Computed values

With r2SCAN meta-GGA, we obtain for substitutional Hf in tungsten (1 in 32) a density of states within about 0.4 eV of the Fermi level of 0.386 states/eV per atom.
With GGA-PBE, we obtain for rhombohedral Cs<sub>2</sub>Rb<sub>2</sub>Au<sub>7</sub>Sn<sub>2</sub> (No. 160) (remark: doubtful: it includes the strain energy of another functional's geometry) an energy of formation of -0.34 eV per atom.
Calculations on the (110) facet of copper (5.0 Å film) with DFT-LDA yield a density of states within about 0.2 eV of the Fermi level of 0.341 states/eV per atom.
With DFT-LDA, we obtain for the (110) facet of L21 Co<sub>2</sub>FeGe (4.0 Å film) (remark: doubtful: it includes the strain energy of another functional's geometry) a surface energy of 2.31 J/m².
Calculations on a (10-10) film of Ti (about 13 Å thick) with r2SCAN meta-GGA yield a work function of 3.50 eV.
Calculations on the (001) facet of orthorhombic WMo<sub>2</sub>Si<sub>6</sub> (No. 21) (6.6 Å film) with rSCAN (remark: doubtful: it includes the strain energy of another functional's geometry) yield a surface energy of 2.05 J/m².
With GGA-PBE, we obtain for the (0001) facet of β-germanium nitride (6.2 Å film) a mean distance to the nearest neighbour of 1.797 Å, a distance between the film's outermost nuclei of 5.286 Å and a shortest distance between two atoms of 1.744 Å.
Calculations on AlScO3 (R32) with SCAN yield a mean electron mass of 1.93 electron masses.
With GGA-PBE, we obtain for the (11-20) facet of hexagonal CoCu (No. 187) (8.6 Å film) a work function of 3.92 eV.
Calculations on the (10-10) facet of hexagonal Mg<sub>5</sub>In (No. 189) (19.2 Å film) with GGA-PBE yield a work function of 3.47 eV.
Calculations on the (100) facet of Z-phase NbCrN (6.0 Å film) with PET-OMAD-S (machine-learned potential) yield a surface energy of 3.04 J/m².
Calculations on orthorhombic Sn<sub>9</sub>Pb<sub>3</sub>O<sub>16</sub> (No. 21) with r2SCAN meta-GGA yield a volume of 17.6 Å³ per atom.
With GGA-PBE, we obtain for a neutral vacant H site (3-fold site) in tetragonal LiScCoH<sub>5</sub> (No. 129) (32-atom cell, from the pure elements) a defect formation energy of 0.64 eV.
With GGA-PBE, we obtain for hexagonal YGa<sub>2</sub> (No. 191) a lattice constant a of 4.235 Å and a lattice constant c of 4.108 Å. In experiments on it, a = 4.211, c = 4.112 Å (diffraction).
Calculations on rock-salt scandium nitride (No. 225) with revPBE (remark: doubtful: it includes the strain energy of another functional's geometry) yield an energy of formation of -1.77 eV per atom. When it is measured, the formation enthalpy is -285 kJ/mol (298 K).
With TPSS, we obtain for tetragonal SrSnN<sub>2</sub> (No. 129) a calculated smallest direct gap of 0.850 eV.
Calculations on AgTlSe (Pnma) with PET-MAD-S 1.6 (machine-learned potential) yield an energy of formation of -0.33 eV per atom. Experiment gives AgTlSe (Pnma) a formation enthalpy of -74.3 kJ/mol (298 K, EMF).
Calculations on a sheet of tetragonal Sb<sub>2</sub>O<sub>2</sub>BrI (No. 99) (2 layers) with DFT-LDA (remark: doubtful) yield an electron affinity of 5.43 eV.
Calculations on tetragonal Sr<sub>2</sub>HfTiO<sub>6</sub> (No. 87) with GGA-PBEsol yield a mean electronic relative permittivity of 5.251, a long-wavelength refractive index (mean over directions) of 2.292 and a birefringence (extraordinary less ordinary index) of 0.020.
Calculations on the (001) surface of diamond cubic Si (Fd-3m) (6.8 Å film, hydrogen-capped) with HSE06@PBE yield a calculated smallest direct gap of 2.412 eV. Measurements on bulk Si (Fd-3m) find a smallest direct gap of 3.4 eV (298 K, at Γ).
With PBE+D3(BJ), we obtain for a neutral vacant N site in rhombohedral calcium nitride fluoride (No. 166) (28-atom cell) a calculated widest gap near the Fermi level of 0.614 eV and a calculated gap between filled and empty levels of 0.404 eV.
Calculations on a neutral Hf vacancy (site 1 of 2) in Hf3ZrO8 (Pmm2) (24-atom cell, from the pure elements) with GGA-PBEsol (remark: doubtful) yield a defect formation energy of 16.60 eV.
With r2SCAN meta-GGA, we obtain for Al7InGa2As4Sb6 (Pm) a volume of 27.2 Å³ per atom.
Calculations on monoclinic YScNb<sub>2</sub>O<sub>8</sub> (No. 3) with GGA-PBEsol yield a hole mass (harmonic mean over directions) of 1.881 m_e.
With GGA-PBEsol, we obtain for spinel Y2CdSe4 (Fd-3m) a highest zone-centre vibration of the computed cell of 234.9 cm⁻¹.
Calculations on orthorhombic In<sub>2</sub>GaAl<sub>2</sub>Sb<sub>5</sub> (No. 44) with PET-MAD-S 1.6+D3(BJ) (machine-learned potential) yield a bulk modulus of 48 GPa.
With DFT-LDA, we obtain for the (101) facet of tetragonal CaCo<sub>2</sub>As<sub>2</sub> (No. 139) (11.0 Å film) (remark: doubtful: it includes the strain energy of another functional's geometry) a surface energy of 1.32 J/m².
With r2SCAN meta-GGA, we obtain for a substitutional Li impurity at the Na site (site 1 of 2) in monoclinic KNa<sub>4</sub>Cl<sub>5</sub> (No. 12) (1 in 12) a lattice constant a of 6.956 Å, a lattice constant b of 4.017 Å, a lattice constant c of 16.75 Å, a mean distance from the doped site to its 6 nearest neighbours of 2.704 Å and a change in volume per atom of -1.560 %.
Calculations on the (110) facet of zinc-blende SiGe (9.8 Å film, hydrogen-capped) with GGA-PBEsol yield a distance between the film's outermost nuclei other than H of 7.776 Å and a shortest distance between two atoms other than H of 2.382 Å.
Calculations on the (10-10) facet of alpha-quartz silica (No. 152) (15.9 Å film) with HSE06@PBE yield a calculated smallest direct gap of 4.391 eV. Experiment gives bulk SiO2 (P42/mnm) an optical gap of 8.75 eV (single crystal, 290 K, optical absorption threshold).
Calculations on a neutral Se antisite on the S site in a sheet of WSSe (36-atom cell) with GGA-PBE (remark: doubtful) yield an electron affinity of 3.98 eV.
With GGA-PBE, we obtain for a neutral Al vacancy in In2GaAlAs4 (Pmm2) (32-atom cell) a mean outward shift of the defect site's first shell of neighbours of -0.208 Å and a largest shift of a host atom of 0.230 Å.